Computed values

We ran GGA-PBEsol on InTiAs2 (space group P3m1, no. 156) and found that its density of states within about 0.2 eV of the Fermi level is 0.760 states/eV per atom, its mean Fermi velocity is 1.858 10⁵ m/s, its spin polarisation near the Fermi level is 36.05 % and its largest spin moment on one atom is 0.510 μB.

When Si3Ge5 (space group P-43m, no. 215) (-0.5% biaxial strain parallel to (001)) is calculated with GGA-PBE, the energy relative to the unstrained cell is 0.460 meV/atom and the mean in-plane stress, positive in tension is -0.665 GPa.

We ran PBE0@PBE on PbZrO2Se (space group P4mm) (+1% biaxial strain in the (100) plane) and found that its calculated smallest direct gap is 3.887 eV.

We ran GGA-PBE on Cr2MnB2 (space group Pnnm, no. 58) and found that its volume is 8.8 Å³ per atom.

We ran DFT-LDA on PtPdTeSe3 (space group Pc) (+3% biaxial strain in the (001) plane) and found that its density of states within about 0.4 eV of the Fermi level is 0.252 states/eV per atom.

We ran SevenNet-l3i5 (machine-learned potential) on CuAgBr2 (space group R3m, no. 160) and found that its lowest optical phonon at the zone centre (negative if imaginary) is 24.72 cm⁻¹.

We ran GGA-PBE on Sr2TiTaO6 (space group P4/mmm, no. 123) and found that its volume is 12.9 Å³ per atom.

We ran r²SCAN on Ga3ScO6 (space group R-3, no. 148) (ordering with R-3 symmetry, 50% of pairs unlike) and found that its volume is 10.1 Å³ per atom.

We ran PBE+U on CoZn2Sb2O8 (space group C2/c, no. 15) and found that its largest spin moment on one atom is 2.730 μB.

When Ta4Nb3C7 (space group R-3m, no. 166) is calculated with PET-OMat-S (machine-learned potential) (remark: without LO-TO splitting), the highest zone-center phonon is 644 cm⁻¹.

We ran MACE-MPA-0 (machine-learned potential) on ZrP2 (zirconium diphosphide) (space group Pnma, no. 62) (-1.5% uniaxial strain parallel to [010]) and found that its energy relative to the unstrained cell is 2.381 meV/atom and its uniaxial stress, positive in tension is -3.130 GPa.

When SiGe (space group Ama2, no. 40) (-0.8% uniaxial strain parallel to [100]) is calculated with r²SCAN (remark: without LO-TO splitting), the highest zone-center phonon is 482 cm⁻¹. Experimentally, Si0.5Ge0.5 (diamond-type random alloy, Fd-3m) has a highest zone-centre phonon of 490 cm⁻¹ (film, 300 K, Raman scattering).

We ran MACE-MPA-0 (machine-learned potential) on CdSc2SnO6 (space group P-6m2, no. 187) (remark: without LO-TO splitting) and found that its highest zone-center phonon is 606 cm⁻¹.

We ran GGA-PBEsol on CdTe (cadmium telluride) (space group P6_422, no. 181) (+1% uniaxial strain parallel to [0001]) and found that its lattice constant a is 4.511 Å, its lattice constant c is 10.39 Å, its density is 6.530 g/cm³, its mean distance to the nearest neighbour is 2.844 Å, its shortest distance from Te to its first shell of neighbours is 2.844 Å and its longest distance from Te to its first shell of neighbours is 2.844 Å. In the lab, unstrained CdTe (F-43m) shows a density of 5.86 g/cm³ (300 K).

We ran HSE06@PBE on B-Nb2O5 (space group C2/c) and found that its calculated smallest direct gap is 4.634 eV. Experiment gives Nb2O5 (orthorhombic, Pbam) a band gap of 3.5 eV.

We ran optB86b-vdW on Nb2Se5 (space group I4/mmm, no. 139) (under 2 GPa) and found that its density of states within about 0.2 eV of the Fermi level is 0.508 states/eV per atom.